DFT results

CeKF4 (I4_1/amd) | r²SCAN+U | volume 16.7 Å³ per atom
SnSr2S4 (Ama2) | DFT (PBE) | volume 27.8 Å³ per atom [experiment: volume 26.61 Å³/atom (diffraction)]
VCoO4 (P4/nmm) | DFT (r2SCAN) | volume 10.8 Å³ per atom
double perovskite Cs2NaSbCl6 (Fm-3m) | DFT (PBE) | volume 32.9 Å³ per atom
Cu4Pd3 (R-3m) | DFT (r2SCAN) | volume 13.4 Å³ per atom
RbSiI3 (R3m) | r²SCAN+rVV10 | volume 39.7 Å³ per atom
Tc3Ge (R-3m) | DFT (r2SCAN) | volume 14.5 Å³ per atom
Re3V3Si2B (P-62m) | DFT (r2SCAN) | volume 12.5 Å³ per atom
TlCsTe2 (I-4m2) | DFT (r2SCAN) | volume 42.1 Å³ per atom
CrMgRb2Cl6 (Cmmm) | r²SCAN+rVV10 | volume 24.6 Å³ per atom
SnBiO2Cl (I4mm) | r²SCAN+rVV10 | volume 18.6 Å³ per atom
AlTiSc2Ge (P4mm) | DFT (PBE) | volume 19.0 Å³ per atom